Simulation summary

r2SCAN+rVV10 predicts that the (001) surface of RbPtGe2Sb (I4mm) has a surface energy of 0.56 J/m². HSE gives TlBiF8 (P21) a computed band gap of 3.32 eV. HSE predicts that ScGeO2N (P63/mmc) has a computed smallest direct gap of 3.41 eV, a crystal density of 5.05 g/cc and an energy above the lowest-energy combination of other phases of 100 meV/atom. r²SCAN gives tetragonal Pd5CdSe (P4/mmm) a computed band gap of 0.00 eV. r²SCAN gives SiC: 4H-SiC with 3 Si added and 2 C removed, structure 8c64a4 an energy change from the start of -2.49 eV. HSE06+D3 predicts that tetragonal Tl2AlSe2Br (I-4m2) has an E_form of -0.81 eV/atom. r²SCAN gives monoclinic PaUAs4 (P21/m) a crystal density of 9.46 g/cc, an energy above the lowest-energy combination of other phases of 62 meV/atom, an energy of cohesion of 4.80 eV/atom and a density of states at the Fermi level of 0.37 per eV per atom. r²SCAN predicts that ZrCu4Al8 (I4/mmm) has an E_form of -0.29 eV/atom. PBEsol predicts that GaSb: GaSb with 2 Si added, and 1 Ga and 2 Sb removed, in charge state −2, structure 9f81c2 has an energy change from the start of -0.78 eV. r²SCAN predicts that monoclinic Li11Rh7Pt4Ga22 (C2/m) has a total magnetic moment per atom of 0.00 Bohr magnetons per atom. PBEsol gives Si: the Si(001) surface with 2 P, 1 Si and 1 H added, structure e33028 an energy change from the start of -2.94 eV. r²SCAN gives Th3ZrS4 (Cmmm) an E_form of -1.90 eV/atom. r²SCAN predicts that hexagonal HfSn2 (P6222) has a crystal density of 10.34 g/cc, an energy above the lowest-energy combination of other phases of -2 meV/atom, an energy of cohesion of 4.56 eV/atom and a density of states at the Fermi level of 0.38 per eV per atom. r²SCAN gives LuPt3B (P4mm) a V/N of 15.5 Å^3/atom. r2SCAN+rVV10 predicts that cubic PdTlPb (F-43m) has an E_form of -0.17 eV/atom. GGA-PBEsol gives TiC/2.1 nm HfO2/0.5 nm SiO2 (O-plane vacancies: 3, contact-plane vacancies: 4) a work per unit area to separate the interface into two free surfaces of 9.09 J/m². r²SCAN gives a (1 1 2)-oriented tetragonal ThNi2Sn2 surface (P4/nmm) (remark: on (112), nearest to Ni) a r2SCAN dissociative adsorption energy of CH4 (adjacent fragments) of -0.58 eV. r²SCAN gives murashkoite (FeP) a computed band gap of 0.00 eV. r²SCAN predicts that a (10-10)-oriented hexagonal LaMgPt surface (P-62m) has a surface energy of 1.04 J/m². r2SCAN+rVV10 predicts that orthorhombic MgMo4B4 (Pmmn) has a total magnetic moment per atom of 0.00 Bohr magnetons per atom. r²SCAN predicts that a (01-12)-oriented rhombohedral Ba3Y4O9 surface (R3) (alternate slab termination) has a surface energy of 0.94 J/m². r2SCAN+rVV10 gives the (111) surface of ThSe2 (Fm-3m) an E_vac − E_VBM of 6.28 eV. PBEsol gives BN: monolayer hexagonal BN with 3 Si added, structure f73345 an energy change from the start of 1.27 eV. HSE (33% exact exchange) defect energies in mass action predicts that ZnTe co-doped with 10^17.5 cm⁻³ P and 10^17.5 cm⁻³ S and grown at 500 °C with an anion share of 0.5 has a log10 p (cm^-3) of 17.42 and a dopant chemical potential relative to saturation of -0.0601 eV. Measurements on Ti2Pd (I4/mmm) find a volume of 16.00 Å³/atom (diffraction). r2SCAN+rVV10 predicts that MoSi2-type Ti2Pd has a V/N of 15.8 Å^3/atom. r²SCAN predicts that TbAcNi2Si4 (Amm2) has a crystal density of 7.19 g/cc, an energy above the lowest-energy combination of other phases of 34 meV/atom and a density of states at the Fermi level of 0.38 per eV per atom. r2SCAN+rVV10 gives orthorhombic ThNi3Al2 (Cmmm) an E_form of -0.56 eV/atom. As measured, BiPO4 (P21/m) has a volume of 13.44 Å³/atom (diffraction). r²SCAN gives orthorhombic BiPO4 (C2221) a V/N of 14.2 Å^3/atom. r²SCAN gives rhombohedral CaLa2TiO6 (R-3) an E_form of -3.55 eV/atom. r²SCAN gives cubic Sr3ThN3 (Pm-3m) an E_form of -1.02 eV/atom. a Pourbaix diagram (r2SCAN, with tabulated energies of ions and oxides) predicts that tetragonal V3Cu11Sb2 (P4mm) (pH: 7) has a ΔG_pbx (pH 7, 0 V) of 0.43 eV/atom, a dissolved plus gaseous atom fraction on an O- and H-free basis (pH = 7, E = 0 V) of 0.0 % and a volume ratio of oxygen-containing solid products to the parent phase at pH 7 and 0 V of 0.4. Experimentally, PbTe (Fm-3m) has a smallest direct gap of 0.32 eV (rocksalt, 300 K). HSE predicts that rock-salt PbTe (Fm-3m) has a computed smallest direct gap of 1.15 eV.